First-principles data

## NiGe (P4/nmm, no. 129)
DFT (PBEsol) results
volume: 12.8 Å³ per atom
lab value: NiGe (Pnma): volume 13.40 Å³/atom (diffraction)